Simulation summary

magnesiochromite (MgCr2O4) by hybrid DFT (HSE06) -> computed direct gap Eg^dir 4.76 eV, calculated density 4.43 g cm⁻³, formation energy with respect to competing phases -71 meV atom⁻¹; vs observed: density = 4.415 g/cm³ (picrochromite, spinel, 299 K, X-ray diffraction); MgCr2O4 (Fd-3m): band gap = 2.98 eV (nanostructure)